rhombohedral KNbO3 (R3m), (10-10) plane strained biaxially by +1%; vdW-DF; cell volume per atom: 14.0 A^3/atom [experiment: unstrained KNbO3 (P4mm): volume 12.98 Å³/atom (diffraction)]
cubic Cs2KMoF6 (Fm-3m); mBEEF; cell volume per atom: 20.2 A^3/atom
monoclinic In4GaAs3Sb2 (Cm); SevenNet-l3i5+D3(BJ) (machine-learned potential); cell volume per atom: 29.7 A^3/atom
double perovskite Sr2MgMoO6 (I4/m); r2SCAN+D3(BJ); cell volume per atom: 12.2 A^3/atom [experiment: Sr2MgMoO6 (P-1): volume 12.27 Å³/atom (diffraction)]
tetragonal ZrRh2Ga (I4/mmm); LAK; cell volume per atom: 16.3 A^3/atom
tetragonal CuAlF4 (I-4); HSE06 (remark: doubtful: it relaxed to a cell whose proportions differ from the given one's by over 8%); cell volume per atom: 24.3 A^3/atom
Li2MnSnSe4 (I-4), +1.5% biaxial strain in the (001) plane; PBEsol; cell volume per atom: 25.0 A^3/atom
SiGe (Fmmm), -1% biaxial strain in the (001) plane; Tersoff (force field); cell volume per atom: 22.3 A^3/atom